Task: estimate the r2SCAN result for V substituting for Zn in rock-salt ZnO (Fm-3m) (6.25% V).
Answer: computed widest gap near the Fermi level 1.670 eV and computed gap between filled and empty levels 0.000 eV
Measurements on undoped ZnO (phase not stated) find a band gap of 3.35 eV (bulk, listed as optical band gap).

Q: What does HSE12s give for the (100) surface of SrScPt2Zn (I-4m2) (10.4 Å film)?
A: The work function is 3.47 eV.

Task: estimate the PBEsol result for the (010) surface plane of Au4GeZn (Fddd) (t_film = 11.3 Å).
Answer: surface energy 1.00 J/m2

Task: estimate the HISS result for the (100) surface plane of Ag4Zn3 (I4/mmm) (t_film = 7.6 Å).
Answer: density of states within about 0.2 eV of the Fermi level 0.279 states/eV per atom

Task: estimate the SevenNet-0 (machine-learned potential) result for CKO (I4/mmm).
Answer: volume 19.1 Å³/atom

Q: What does r2SCAN give for Mn incorporated on the Ti sublattice (Mn_Ti) in Rh2SnTi (I4/mmm) (1 out of 8)?
A: The density of states within about 0.4 eV of the Fermi level is 0.455 states/eV per atom, the spin polarisation near the Fermi level is 7.20 %, the net spin moment of the cell is 4.558 μB and the largest spin moment on one atom is 4.167 μB.

Task: estimate the PBEsol result for the (010) surface of CdHg4S2Se3 (Imm2) (8.5 Å film).
Answer: electron affinity 4.75 eV

Task: estimate the HSE06 result for the (11-20) surface of PbHfO3 (R-3) (8.5 Å film).
Answer: computed band gap 4.40 eV
As measured, bulk PbHfO3 (perovskite, Pbam) has a band gap of 3.4 eV (optical measurement).